Computed values

tetragonal Zr$_{2}$LaKO$_{6}$ in I$\bar{4}$2m, no. 121, -1.2% biaxial strain in the (001) plane by LAK → hole mass (harmonic mean over directions) 1.378 m_e
Ba3DyFeS6 in R-3c by DFT-PBE → formation energy -1.97 eV per atom
orthorhombic ZnHg$_{2}$Te$_{3}$ in Imm2, no. 44, +1.5% biaxial strain in the (010) plane by DFT (r2SCAN) → energy relative to the unstrained cell 3.421 meV/atom, mean in-plane stress, positive in tension 1.097 GPa
AgTaO3 in Pm-3m, -2% biaxial strain in the (001) plane by DFT-PBE (remark: doubtful) → hole mass (harmonic mean over directions) 0.868 m_e
orthorhombic chromium trioxide (CrO$_{3}$) in Ama2, no. 40 by GW (G0W0 from PBE) → theoretical smallest direct gap 3.868 eV; vs experiment: optical gap 2.0 eV
orthorhombic ordered Mo$_{0.5}$W$_{0.5}$N in Pmm2, no. 25 by PET-OMat-S (machine-learned potential) → lowest optical phonon at the zone centre (negative if imaginary) 123.1 cm⁻¹
cubic silicon (Si) in Ia$\bar{3}$, no. 206 by DFT (LDA) (remark: doubtful) → shear modulus (Hill average) 60.83 GPa, Young's modulus (Hill average) 148.5 GPa, Poisson's ratio (Hill average) 0.221, Vickers hardness (empirical estimate) 9.186 GPa, longitudinal speed of sound in a polycrystal 8.009 km/s, transverse speed of sound in a polycrystal 4.795 km/s; vs experiment: Si (Fd-3m): shear modulus 66.5 GPa, Young's modulus 169 GPa (along cantilever length), longitudinal speed of sound 8.43 km/s, transverse speed of sound 5.33 km/s; Si (diamond cubic, Fd-3m): Poisson's ratio 0.28 (300 K, (100) orientation); Si (diamond, Fd-3m): Knoop hardness 1150 kgf/mm² (300 K)
Fe6PtCo in P4/mmm, +3% biaxial strain in the (110) plane by DFT-PBEsol → strain normal to the (110) plane -3.366 %
NaCl-type tin antimonide, -0.5% uniaxial strain along [001] by DFT (LDA) → lowest optical phonon at the zone centre (negative if imaginary) 84.18 cm⁻¹
trigonal TiSiC$_{2}$ in P3m1, no. 156, -2% uniaxial strain along [0001] by DFT-PBE → lattice constant a 3.217 Å, lattice constant c 10.44 Å, density 3.549 g/cm³, mean distance to the nearest neighbour 1.935 Å, shortest distance from Si to its first shell of neighbours 1.882 Å, longest distance from Si to its first shell of neighbours 1.947 Å
orthorhombic HgGeSe$_{2}$ in Pmn2$_{1}$, no. 31, +1.2% biaxial strain in the (001) plane by SCAN (remark: doubtful: it relaxed to a cell whose proportions differ from the given one's by over 8%) → energy relative to the unstrained cell 0.936 meV/atom, mean in-plane stress, positive in tension 0.512 GPa
Ba2AlTaO6 in Fm-3m by RPBE → electron effective mass 0.90 electron masses
TiTaNb2N4 in P3m1, +3% biaxial strain in the (0001) plane, other dimensions held by PET-MAD-S 1.6 (machine-learned potential) → energy relative to the unstrained cell 35.82 meV/atom, mean in-plane stress, positive in tension 17.68 GPa
monoclinic ordered Mg$_{0.375}$Cd$_{0.5}$Hg$_{0.125}$Se in Pm, no. 6 by B3LYP → theoretical smallest direct gap 2.252 eV
orthorhombic ordered Sn$_{0.2}$Si$_{0.8}$C in Imm2, no. 44, +1% biaxial strain in the (001) plane, other dimensions held by DFT-PBEsol → theoretical smallest direct gap 0.926 eV
Al4C2Ge in R3m by PET-MAD-S 1.6 (machine-learned potential) → elastic constant C11 192.0 GPa, elastic constant C12 70.93 GPa, elastic constant C13 58.28 GPa, elastic constant C33 174.2 GPa, elastic constant C44 -6.78 GPa
trigonal ordered GaP$_{0.25}$As$_{0.25}$Sb$_{0.5}$ in P3m1, no. 156 by DFT-PBE → formation energy -0.21 eV per atom
ordered GeS$_{0.5}$Se$_{0.5}$, atomically thin sheet, -2.4% biaxial strain in its plane by HSE06@PBE → theoretical smallest direct gap 1.721 eV
orthorhombic zirconium silicate (ZrSiO$_{4}$) in Cmmm, no. 65 by DFT-PBEsol → shear modulus (Hill average) 126.9 GPa, Young's modulus (Hill average) 325.2 GPa, Poisson's ratio (Hill average) 0.281, longitudinal speed of sound in a polycrystal 9.199 km/s, transverse speed of sound in a polycrystal 5.075 km/s; vs experiment: ZrSiO4 (I41/amd): shear modulus 109.3 GPa (single crystal, 295 K, Voigt-Reuss-Hill average of measured adiabatic elastic constants); ZrSiO4 (zircon (metamict)): transverse speed of sound 4.086 km/s (298 K, metamict, radiation-damaged; Hill average, ultrasonic pulse); ZrSiO4 (zircon, I41/amd): Young's modulus 230 GPa (298 K), Poisson's ratio 0.25 (298 K); ZrSiO4 (zircon, metamict): longitudinal speed of sound 8.308 km/s (single crystal, 298 K, metamict (radiation-damaged), Hill average from single-crystal elastic constants, ultrasonic pulse)
hexagonal AlLuSc$_{2}$O$_{6}$ in P$\bar{6}$m2, no. 187, -3% uniaxial strain along [0001] by PET-OMat-S (machine-learned potential) → energy relative to the unstrained cell 6.960 meV/atom, uniaxial stress, positive in tension -6.047 GPa
orthorhombic Pb$_{3}$HgSTe$_{3}$ in Pmm2, no. 25 by DFT-PBEsol (remark: doubtful: the gap is so narrow that the bands may be inverted) → hole mass (harmonic mean over directions) 0.092 m_e
rhombohedral Al$_{2}$Zr$_{5}$C$_{3}$ in R$\bar{3}$m, no. 166 by SCAN → density of states within about 0.2 eV of the Fermi level 0.258 states/eV per atom
tetragonal InBP$_{2}$ in P$\bar{4}$m2, no. 115, +1% biaxial strain in the (001) plane by LAK → energy relative to the unstrained cell 1.857 meV/atom, mean in-plane stress, positive in tension 1.727 GPa
tetragonal titanium dioxide (TiO$_{2}$) in P4$_{2}$/nmc, no. 137, on the lattice of HfO2 by GW (G0W0 from PBE) → theoretical band gap 2.90 eV; vs experiment: TiO2 (TiO2(B)): band gap 3.0 eV (n-type)